Simulation summary

compound  symmetry  system  method  result  experimental value
Ga7InN8  Cmmm  -  DFT (r2SCAN)  theoretical minimum vertical band gap 0.676 eV  -
In3GaPSb3  #25  under biaxial strain of +2.25% in the (001) plane, other dimensions fixed  DFT (PBEsol)  E_strained − E_unstrained 10.09 meV atom⁻¹; mean in-plane stress σ_∥ (positive = tensile) 2.227 GPa  -
LiCu2P2  #139  -  DFT (PBE)  theoretical bandgap energy 0.0 eV  -
hexagonal-diamond Ge  P63/mmc  -  DFT (PBE)  atomic volume 24 Å³/atom  Ge (Fd-3m): volume 22.64 Å³/atom (298 K, diffraction)